Calculations on PbMnCO4 [Pnma] with r²SCAN yield a calculated gap between filled and empty bands at the mesh's k-points, which can be wider than the band gap (0 if under 0.1 eV) of 1.79 eV.

Calculations on Ge8SiC [Imm2] (+2.25% shear strain between [100] and [010]) with DFT-LDA yield a density of states within about 0.2 eV of the Fermi level of 0.103 states/eV per atom.

Calculations on LiGaCl4 [C2/m] (under uniaxial strain of +3% in the [010] direction, other dimensions fixed) with HSE06@PBE yield a calculated smallest direct gap of 4.431 eV.

Calculations on Co5Pd2 [C2/m] (+1.5% equibiaxial strain in (100)) with GGA-PBEsol yield a density of states within about 0.2 eV of the Fermi level of 1.075 states/eV per atom, a spin polarisation near the Fermi level of -72.27 %, a largest spin moment on one atom of 1.801 μB and a mean in-plane stress, positive in tension of 5.376 GPa.

With SevenNet-l3i5 (machine-learned potential), we obtain for Sr2HfNbO6 [P4/mmm] a shear modulus (Hill average) of 72.81 GPa, a Young's modulus (Hill average) of 190.5 GPa, a Poisson's ratio (Hill average) of 0.308, a longitudinal speed of sound in a polycrystal of 6.383 km/s, a transverse speed of sound in a polycrystal of 3.362 km/s and an elastic Debye temperature of 464.5 K.

With GGA-PBE, we obtain for Al6P5As [Pm] a calculated smallest direct gap of 1.452 eV.

Calculations on PbZn4Se5 [R3m] with AM05 (remark: doubtful: it includes the strain energy of another functional's geometry) yield a formation energy of -0.6 eV/atom.

With r²SCAN, we obtain for B1 CdSe (remark: without LO-TO splitting) a highest zone-center phonon frequency of 91 cm-1. Measurements on CdSe (wurtzite, P63mc) find a zone-centre TO phonon of 172 cm⁻¹ (single crystal, E1).

Calculations on sphalerite (ZnS) (-3.6% equibiaxial strain in (001)) with DFT-LDA (remark: without LO-TO splitting) yield a highest zone-center phonon frequency of 319 cm-1. Experimentally, unstrained ZnS (F-43m) has a highest zone-centre phonon of 277.5 cm⁻¹ (16 K, Raman scattering).

With GGA-PBE, we obtain for CaAl2ZrO6 [P4/mmm] a formation energy of -2.9 eV/atom.

Calculations on CsCl-type PbTe with GGA-PBE yield a volume of 32 Å³/atom. In experiments on PbTe (Fm-3m), the volume is 29.18 Å³/atom (diffraction).

With GGA-PBEsol, we obtain for CdMg [P-6m2] a density of 5.397 g/cm³, a mean distance to the nearest neighbour of 3.000 Å, a lattice constant a of 3.208 Å, a lattice constant c of 4.719 Å and a mean distance from the Mg site to its 12 nearest neighbours of 3.104 Å.

With rVV10, we obtain for Pb2SSe [P4/nmm] a calculated band gap of 0.4 eV. Experiment gives PbS0.5Se0.5 (alloy, Fm-3m) a band gap of 0.33 eV (300 K).

With GGA-PBE, we obtain for YScAlN3 [C2/m] a shortest distance from Y to its first shell of neighbours of 2.320 Å and a longest distance from Y to its first shell of neighbours of 2.425 Å.

Calculations on LuCoFeO4 [R3m] with r²SCAN yield a net magnetic moment of 1.1 μB/atom.

Calculations on xenotime YPO4 (using the LuPO4 cell parameters) with HSE06@PBE yield a calculated smallest direct gap of 8.386 eV. In the lab, unstrained YPO4 (I41/amd) shows an optical gap of 8.55 eV (powder, 7 K, exciton peak in VUV luminescence excitation spectrum).

With PET-OMat-S+D3(BJ) (machine-learned potential), we obtain for CdSiN2 [R3m] a formation energy of -0.2 eV/atom.

With GGA-PBE, we obtain for In2PSb [R3m] a formation energy of -0.1 eV/atom.

Calculations on Al2NP [P3m1] with PET-OMAD-S+D3(BJ) (machine-learned potential) (remark: without LO-TO splitting) yield a highest zone-center phonon frequency of 729 cm-1.

With GFN1-xTB (tight binding), we obtain for GeSi3 [P3m1] (under uniaxial strain of +1.6% in the [0001] direction, other dimensions fixed) a lowest optical phonon at the zone centre (negative if imaginary) of 80.97 cm⁻¹.

Calculations on GaN (+1.5% equibiaxial strain in (11-20)) with Tersoff (force field) yield a volume of 12 Å³/atom. When unstrained GaN (P63mc) is measured, the volume is 11.52 Å³/atom (diffraction).

With HSE, we obtain for brookite (TiO2) (-1.5% equibiaxial strain in (100)) a calculated band gap of 3.8 eV. Measurements on unstrained TiO2 (brookite, Pbca) find a band gap of 3.2 eV.

Calculations on an atomically thin sheet of YTeI with HSE (remark: doubtful) yield an electron affinity of 4.0 eV.

Calculations on InAuCuSn [P3m1] with GGA-PBE yield a density of states within about 0.2 eV of the Fermi level of 0.326 states/eV per atom and a mean Fermi velocity of 10.68 10⁵ m/s.